Computed values

crystal; symmetry; system; experimental value; theory; remark; result
Ga2In2SSe3; #156; -; -; PBE+D3(BJ); -; average volume per atom 26 Å³ per atom
Pd5AlI2; I4/mmm; -; volume = 20.07 Å³/atom (diffraction); PBE+D3(BJ); -; average volume per atom 20 Å³ per atom
CuI (copper(I) iodide); #156; isolated sheet, thickness 1 layer; bulk CuI (F-43m): band gap = 3.12 eV; HSE; -; theoretical Eg^dir 3.373 eV
ordered Sc0.8Al0.2N(100); #12; 9.1 Å thick; -; GGA-PBE; -; E_vac − EF 3.4 eV
bismuthinite (Bi2S3); Pnma; sheet, 2 layers; -; PBE+D3(BJ); -; VBM depth below vacuum 5.5 eV
wurtzite AlP; P63mc; (10-10) surface, 13.4 Å film; -; GGA-PBEsol; -; "average nearest-neighbour interatomic distance 2.334 Å; height difference between the highest and lowest nuclei in the film 11.57 Å; minimum nearest-neighbour distance 2.255 Å"
MoOSe(001); #198; 5.6 Å thick; -; GGA-PBEsol; doubtful: the cells may differ in a second way, such as a distortion that only some of them made, so their differences needn't come from the stated change; DOS within ~0.2 eV of EF 0.519 states/eV per atom
Cs2S3; Cmc21; (100) surface, 15.7 Å film; -; vdW-DF-C09; -; VBM depth below vacuum 3.8 eV
β-gallium oxide(100); -; 11.9 Å thick; electron affinity = 4 eV (single crystal, (100) face, photoemission spectroscopy); PBE0@PBE; -; electron affinity χ 4.1 eV
α-quartz silica(0001); -; 5.5 Å thick; SiO2 (quartz, P3121): mean surface energy = 0.78 J/m² (powder); rigid-ion Morse (force field); -; surface energy σ 2.7 J/m2
ordered CdAs0.5P1.5; #5; neutral interstitial Cu atom, 24-atom supercell, referenced to the pure elements; -; MACE-MPA-0 (machine-learned potential); -; E_form 0.8 eV
FeMnP2S6; #5; isolated sheet, thickness 1 layer; -; DFT-LDA; -; net magnetization 0.8 μB/atom
3C-silicon carbide; -; -; volume = 10.35 Å³/atom (diffraction); PBEsol+D3; -; average volume per atom 10 Å³ per atom
AlBN2(010); #8; 5.3 Å thick; -; PET-OMat-S (machine-learned potential); -; surface energy σ 1.7 J/m2
ordered HgSe0.5Te0.5(11-20); #156; 4.4 Å thick; -; DFT-LDA; -; "average nearest-neighbour interatomic distance 2.588 Å; height difference between the highest and lowest nuclei in the film 2.949 Å; minimum nearest-neighbour distance 2.540 Å"
Ge6Si; #12; neutral Ge vacancy (site 6 of 6), calculated in a cell of 56 atoms; -; DFT-LDA; -; theoretical gap between the highest occupied and lowest unoccupied levels 0.000 eV
AlBi3Ga2; #156; neutral Al vacancy, calculated in a cell of 24 atoms; -; GGA-PBEsol; doubtful; DOS within ~0.4 eV of EF 0.366 states/eV per atom
ordered Ta0.5Nb0.5C(110); #123; 6.7 Å thick; -; r²SCAN; -; DOS within ~0.2 eV of EF 0.346 states/eV per atom
ordered Sn0.375Si0.125Ge0.5; #215; -; -; GGA-PBE; -; "density 5.050 g/cm^3; average nearest-neighbour interatomic distance 2.554 Å; lattice constant a 6.054 Å; average distance between Si and its 4 nearest neighbours 2.484 Å; average distance between Sn and its 4 nearest neighbours 2.670 Å"
Sn3SeTe2; P-3m1; (10-10) surface, 7.6 Å film; -; GGA-PBEsol; -; theoretical band gap Eg 0.4 eV
HfMo2Se8W; #25; -; -; PBE+D3(BJ); -; "DOS within ~0.4 eV of EF 0.325 states/eV per atom; ΔE_mix vs. Pmm2 WMo3Se8 and Pmm2 WHf3Se8 41.10 meV atom⁻¹"
cubic hafnium(IV) nitride; #220; substitutional Si impurity at the N site, 1 in every 16 substituted; -; r²SCAN; doubtful; "total spin magnetic moment of the cell 0.467 Bohr magnetons; largest local spin magnetic moment μ_spin 0.068 Bohr magnetons"
C5Hf3NbTi; #8; neutral C vacancy (site 4 of 5), calculated in a cell of 30 atoms; -; GGA-PBEsol; -; DOS within ~0.4 eV of EF 0.247 states/eV per atom
LiHS; Pmc21; neutral S vacancy (site 2 of 2), 24-atom cell, from the pure elements; -; GGA-PBEsol; -; E_form 2.2 eV
BiLi4Nb2O12Ta; #5; -; -; GGA-PBEsol; -; "average distance between Ta and its 6 nearest neighbours 1.994 Å; average distance between Bi and its 6 nearest neighbours 2.108 Å"
marcasite-type chromium diantimonide(001); -; 6.3 Å thick; -; GGA-PBE; not the ground state; E_vac − EF 4.1 eV
C2TaTi; #166; substitutional W impurity at the Ti site, 1 in every 7 substituted; -; GGA-PBEsol; -; energy of substitution 2.0 eV
MnP-type platinum monogermanide(001); #62; 9.3 Å thick; -; MACE-MPA-0 (machine-learned potential); -; surface energy σ 0.9 J/m2
SrNi2Ge2; I4/mmm; (100) surface, 4.1 Å film; -; GGA-PBE; -; DOS within ~0.2 eV of EF 0.645 states/eV per atom
MnBi2Te4; -; sheet; -; GGA-PBEsol; -; "lattice constant a 4.251 Å; thickness t measured between outermost atomic centres 10.76 Å"
MoS4Ta; #187; substitutional Cl impurity at the S site (next to 3 Ta), 6.25% Cl-doped, under -1% (0001) epitaxial strain; -; rSCAN; -; DOS within ~0.4 eV of EF 0.236 states/eV per atom
Hf2S6Zr; #12; isolated sheet, N = 2 layers; -; PBE+D3(BJ); -; theoretical band gap Eg 1.1 eV